Experimentally, CrSi2 (P6222) has a Debye temperature of 793 K (single crystal, from elastic constants, from the single-crystal elastic constants of Nakamura). We ran r²SCAN on chromium disilicide (space group I4/mmm) and found that its θD^el is 880.0 K. When In2GaSb2As (space group Cm) is calculated with GGA-PBE (remark: doubtful), the θD^el is 219.1 K. We ran AM05 on GaBP2 (space group P-4m2) and found that its θD^el is 621.6 K. When CdZnO2 (space group P3m1) is calculated with SevenNet-0 (machine-learned potential), the θD^el is 283.8 K. When Ca6PAsCl6 (space group P4/mmm) is calculated with GGA-PBE, the θD^el is 358.3 K. We ran r2SCAN+rVV10 on Sc2InAlN4 (space group Cmmm) and found that its θD^el is 780.9 K. Experimentally, Ge (3-layer polytype, Fd-3m) has a Debye temperature of 360 K (calorimetric, fitted where Cm = half of 3R). We ran Tersoff (force field) on germanium (space group Cmcm) and found that its θD^el is 293.3 K. We ran GGA-PBEsol on Mg3STe2 (space group P3m1) and found that its θD^el is 211.9 K.